We ran PBE on a (001)-cut slab of FeMoSi2 (about 9 Å thick (on the ordered crystal's own axes), with Cr for the outermost Mo) and found that its work function Φ is 4.10 eV.
We ran LDA on ZrTi2N3 (110) (#139) (6.6 Å film) and found that its work function Φ is 3.12 eV.
When the (100) surface of Au3In (I4/mmm) (4.1 Å film) is calculated with PBEsol, the work function Φ is 4.63 eV.
We ran r2SCAN on TiVO4 (010) (#65) (12.9 Å film) and found that its work function Φ is 5.52 eV.
When Ru2P (010) (#62) (7.7 Å film) is calculated with PBEsol, the work function Φ is 4.99 eV.
When hexagonal Pt2Si (10-10) (16.9 Å film) is calculated with r2SCAN, the work function Φ is 5.15 eV. As measured, Pt2Si (I4/mmm) has a work function of 5.17 eV (photoemission in ultrahigh vacuum).
We ran PBE on a 2D slab of HfZrTaSe6 and found that its work function Φ is 4.97 eV.
We ran PW91 on a (111)-cut slab of Zr (about 10 Å thick, with Hf for the outermost Zr) and found that its work function Φ is 4.42 eV.
We ran LDA on FeBC (10-10) (#186) (9.4 Å film) and found that its work function Φ is 4.60 eV.
We ran PBE on a (111)-cut slab of Fe (about 8 Å thick, with Ni for the outermost Fe) and found that its work function Φ is 4.41 eV.
When Nb3Au2 (001) (#139) (15.1 Å film) is calculated with PBEsol, the work function Φ is 4.89 eV.
When NbNi3 (100) (#59) (4.2 Å film) is calculated with LDA, the work function Φ is 4.73 eV.
We ran optB88-vdW on AuCuSn2 (10-10) (#164) (3.7 Å film) and found that its work function Φ is 4.34 eV.
We ran PBEsol on the (100) surface of PdNiGe2 (Pmn21) (5.2 Å film) and found that its work function Φ is 4.47 eV.
When Ta2VC3 (110) (#139) (6.5 Å film) is calculated with PBE, the work function Φ is 3.61 eV.
When pyrite-type IrO2 (001) (12.2 Å film) is calculated with revPBE, the work function Φ is 5.30 eV.
We ran r2SCAN on hcp Lu (0001) (16.4 Å film) and found that its work function Φ is 3.47 eV. As measured, Lu (P63/mmc) has a work function of 3.3 eV (experimental value quoted from Michaelson's 1977 compilation).
When Ni2GeSi (010) (#31) (15.7 Å film) is calculated with PBEsol, the work function Φ is 4.68 eV.
When Au (110) (4.3 Å film) is calculated with PBEsol+D3(BJ), the work function Φ is 5.31 eV. Experiment gives the (110) surface of Au (Fm-3m) a work function of 5.28 eV (fcc, (110) 1x2 reconstructed, (110) face, UPS secondary electron cut-off).
We ran r2SCAN on NiCoO2 (11-20) (#166) (5.6 Å film) and found that its work function Φ is 4.56 eV.
When orthorhombic Ag3Sn (100) (4.8 Å film) is calculated with r2SCAN+rVV10 (remark: doubtful), the work function Φ is 4.49 eV.
We ran PBEsol on the (100) surface of Y3Au2 (P4/mbm) (8.0 Å film) and found that its work function Φ is 3.49 eV.
We ran PBE on TiCoCuAl (110) (#99) (7.9 Å film) and found that its work function Φ is 4.21 eV.
We ran PBE on a (010) film of ScInN2 (about 8 Å thick ({110} on the underlying cubic axes), with Al for the outermost Sc) (remark: doubtful) and found that its work function Φ is 4.96 eV.
When TiTaAl6 (010) (#12) (9.5 Å film) is calculated with PBEsol, the work function Φ is 4.42 eV.
When LaCo2Ge (11-20) (#166) (4.0 Å film) is calculated with r2SCAN, the work function Φ is 3.29 eV.
When WC-type TaC (11-20) (9.1 Å film) is calculated with r2SCAN+SOC, the work function Φ is 4.17 eV. As measured, TaC (Fm-3m) has a work function of 3.93 eV (298 K).
We ran optB86b-vdW on Zr4CN (010) (#65) (7.7 Å film) and found that its work function Φ is 3.38 eV.
We ran r2SCAN on the (001) surface of AuO2 (I41/amd) (4.7 Å film) and found that its work function Φ is 6.83 eV.
When a sheet of Zr2TeSSe2 is calculated with PBE (remark: doubtful), the work function Φ is 5.02 eV.
We ran PBEsol on MnP-type CrP (001) (#62) (8.8 Å film) (remark: doubtful) and found that its work function Φ is 4.90 eV.
We ran r2SCAN+D3(BJ)-ATM on Mo (110) (19.9 Å film) and found that its work function Φ is 4.59 eV. Experiment gives it a work function of 4.95 eV ((110) face).